First-principles data

Compound, Symmetry, System, Functional, Remark, Result, experiment
(010) FeB-type titanium monoboride surface, -, film thickness 6.1 Å, PBE, -, density of states within about 0.2 eV of the Fermi level 0.672 states/eV per atom, -
Al₅BN₆, #189, -, rev-vdW-DF2, -, formation energy -1.0 eV per atom, -
titanium orthosilicate, #3, "Al(Ti) (site 2 of 2), substitution level 1/6", PBE, -, lattice constant a 5.931 Å; lattice constant b 5.428 Å; lattice constant c 9.347 Å; mean distance from the doped site to its 4 nearest neighbours 1.756 Å; change in volume per atom 0.203 %, -
(111) AuCu3-type Tl₃La surface, -, film thickness 8.3 Å, SevenNet-0 (machine-learned potential), -, surface energy 0.4 J/m², -
PdPt₃Si₄, #6, "Ag(Pd), substitution level 1/4", PBE, -, density of states within about 0.4 eV of the Fermi level 0.285 states/eV per atom, -
Zn2PBr, P3m1, -, PBE+D3(BJ), -, bulk modulus 37 GPa, -
Ga2AsSb, P3m1, "(11-20) surface, 10.6 Å film", HSE06+D4, -, electron affinity 3.7 eV, -
MgTe, F-43m, -, PBEsol, -, mean electronic relative permittivity 5.637; long-wavelength refractive index (mean over directions) 2.374; birefringence (extraordinary less ordinary index) 0.000, -
Bi2O2Se, I4/mmm, "(101) surface, 7.4 Å film", PBE+D3(BJ), -, ionization energy 4.7 eV, "Bi2O2Se (I4/mmm): ionisation energy = 5.1 eV (n-type, valence band level)"
GaS, R-3m, "In substituting for Ga, 1 in 14", PBE+D3(BJ), -, substitution energy 0.3 eV, -
(110) tetragonal zircon bismuth vanadate surface, -, film thickness 5.2 Å, r2SCAN, -, surface energy 0.5 J/m², -
(001) rocksalt lead telluride surface, -, film thickness 12.9 Å, HSE06@PBE, -, computed smallest direct gap 1.453 eV, "bulk PbTe (rocksalt, Fm-3m): smallest direct gap = 0.32 eV (300 K)"
Zn₄CdMg₃Se₈, #156, -, PBE, -, volume 26 Å³ per atom, -
Ga3P2N, Cmc21, -, r2SCAN, -, computed band gap 1.9 eV, -
lanthanum lutetium oxide, -, "(11-20) thin film, thickness t ≈ 8 Å (ordered-cell indices), Sc substitution at the outermost La sites", PBE, -, ionization energy 4.9 eV, -
(110) AlWAs surface, #107, film thickness 11.6 Å, PBE, -, work function 4.1 eV, -
(100) CoRuGeSi surface, #4, film thickness 9.3 Å, r2SCAN, -, magnetic moment 0.2 μB per atom, -
stishovite (SiO2), P42/mnm, "(100) surface, 10.5 Å film", AM05, -, computed band gap 4.5 eV, "bulk SiO2 (P42/mnm): optical gap = 8.75 eV (single crystal, 290 K, optical absorption threshold)"
In₂PN, #115, "neutral V(In), 32-atom cell, μ_i = μ_i(pure element)", PBE, -, formation energy 3.2 eV, -
ordered InTe₀.₅Se₀.₅, #8, -, LDA, doubtful: it includes the strain energy of another functional's geometry, formation energy -0.4 eV per atom, -
(0001) β-tin nitride surface, -, film thickness 3.5 Å, PBE, -, electron affinity 4.9 eV, -
ordered CdS₀.₆Se₀.₄, #8, "Bi(Se) (site 2 of 2), x_Bi = 16.7%", PBE, doubtful, net spin moment of the cell 0.333 μB; largest spin moment on one atom 0.068 μB, -
ordered Hf₀.₅Ti₀.₅H₂, #166, -, PET-MAD-S 1.6 (machine-learned potential), -, elastic constant C44 24.23 GPa, -
Y₂PCl₃, #123, "neutral Clᵢ, 24-atom supercell", r2SCAN, -, largest shift of a host atom 0.400 Å, -
MnAl2O4 spinel, Fd-3m, "Bi substituting for Mn, 1 in 8", r2SCAN, -, net spin moment of the cell 4 μB; largest spin moment on one atom 3.935 μB, -
Tl₂KCsO₂, #2, -, r2SCAN, -, lattice constant a 7.196 Å; lattice constant b 7.408 Å; lattice constant c 7.420 Å, -
HfSnGeSiO8, P-1, -, PBE, -, volume 11 Å³ per atom, -
AgAuPt₂, #12, -, PBEsol, doubtful, mean Fermi velocity 6.282 10⁵ m/s, -
rock-salt MgSe, Fm-3m, -, SevenNet-0 (machine-learned potential), -, volume 21 Å³ per atom, -
ordered Ta₀.₅Nb₀.₅N, #187, "neutral V(Nb), 36-atom supercell", PBEsol, -, density of states within about 0.4 eV of the Fermi level 0.224 states/eV per atom, -
(0001) tin dioxide surface, #154, film thickness 8.3 Å, LDA, -, electron affinity 5.8 eV, SnO2 (P42/mnm): electron affinity = 4.8 eV
(10-10) wurtzite gallium arsenide surface, -, film thickness 13.9 Å, PBE, -, ionization energy 4.8 eV, GaAs (F-43m): ionisation energy = 5.56 eV